DFT results

Ge5Si3 (P3m1, No. 156) / HSE06 / computed energy gap 0.89 eV
Ba2OTe (R-3m, No. 166), (11-20) in-plane biaxial strain of +1.5% / GW (G₀W₀@PBE) / computed energy gap 1.89 eV [measured: unstrained Ba2OTe (P4/nmm): optical gap = 3.0 eV (approximate value)]
GeSi5N8 (Pm), -1% uniaxial strain along [100] / PBE / computed energy gap 3.91 eV
LaNaO6Sn2 (Fm-3m, No. 225), under 12 GPa pressure / HSE06@PBE / computed energy gap 4.01 eV
C7NbSi6 (R3m, No. 160), (0001) in-plane biaxial strain of +2% / revPBE / computed energy gap 0.00 eV
GeMgNa2O4 (C2/m, No. 12), +3% biaxial (001) strain at constant perpendicular cell length / PBE / computed energy gap 2.51 eV
MgCdZnO3 (P3m1), +1% biaxial strain in the (11-20) plane / PBE+D3(BJ) / computed energy gap 1.05 eV
C2CdGeRe6 (P4/mmm, No. 123) / PBE / computed energy gap 0.00 eV
GeLiSi (R3m, No. 160) / PBE+D3 / computed energy gap 0.00 eV
KLaO6Zr2 (Pmm2, No. 25), under 2 GPa pressure / HSE06@PBE / computed energy gap 5.24 eV
AlAs4Ga3 (P3m1, No. 156) / HSE06@PBE / computed energy gap 1.37 eV [measured: Ga0.75Al0.25As (alloy, F-43m): band gap = 1.81 eV (film, 300 K, direct, reflectivity)]
InSbTe3, 2D form, under an in-plane biaxial strain of +1.5% / PBEsol / computed energy gap 0.00 eV
Ge3Si5 (P3m1), +3.38% shear strain between [1-100] and [0001] / LDA / computed energy gap 0.24 eV
AlCu (P4/mmm, No. 123), (110) in-plane biaxial strain of +1% / PBE / computed energy gap 0.00 eV [measured: unstrained AlCu (C2/m): band gap = 0 eV (metallic, no gap)]
NSbSiSn (P3m1, No. 156) / rev-vdW-DF2 / computed energy gap 0.00 eV
Ga4SSe3 (P3m1, No. 156) / HSE06@PBE / computed energy gap 1.75 eV
Cd2GeO6Si (R-3, No. 148) / PBEsol / computed energy gap 1.83 eV
2H-germanium carbide / GW (G₀W₀@PBEsol) / computed energy gap 3.11 eV
BaInSb (I4_1md, No. 109), using the BaInAs cell parameters / PBE / computed energy gap 0.00 eV
Cu6ZnBi (Pmm2), +2% biaxial strain in the (010) plane, other dimensions held / LDA / computed energy gap 0.00 eV
rutile-type silicon(IV) oxide, under +1.2% shear between [001] and [100] / HSE06@PBE / computed energy gap 7.16 eV [measured: unstrained SiO2 (P42/mnm): optical gap = 8.75 eV (single crystal, 290 K, optical absorption threshold)]
Ti3Co3Si2Ge (P-6), +2% biaxial strain in the (0001) plane / PBEsol / computed energy gap 0.00 eV
lutetium(III) phosphate (LuPO4) (P2_1/c, No. 14) / HSE06@PBE / computed energy gap 7.71 eV [measured: LuPO4 (I41/amd): optical gap = 8.6 eV (host exciton creation energy)]
CHfMo5N5 (P3m1, No. 156), (11-20) in-plane biaxial strain of -4.5% / BLYP / computed energy gap 0.00 eV
WGeSi (Cmcm), +0.8% uniaxial strain along [100] / SCAN / computed energy gap 0.00 eV
Cl6LiRbSr2 (P4/mmm, No. 123), under 3 GPa pressure / HSE06@PBE / computed energy gap 5.31 eV
NaO2STa (P4/mmm, No. 123), (110) in-plane biaxial strain of +2% / GW (G₀W₀@PBE) / computed energy gap 2.36 eV
MgZnO2 (Pmma), -1% biaxial strain in the (100) plane / LDA / computed energy gap 1.58 eV [measured: Mg0.5Zn0.5O (alloy): band gap = 4.5 eV (film)]
AuGaIn2P4 (Pmm2, No. 25) / PBEsol / computed energy gap 0.00 eV
Mo3S6Se2W (Pm, No. 6), uniaxial [010] strain of -0.5% / GFN1-xTB (tight binding) (remark: doubtful: it relaxed to a cell whose proportions differ from the given one's by over 8%) / computed energy gap 1.14 eV
CO4Si (I-4, No. 82) / PBE / computed energy gap 6.88 eV
AgO2Y (R-3m, No. 166) / HSE06@PBE / computed energy gap 2.61 eV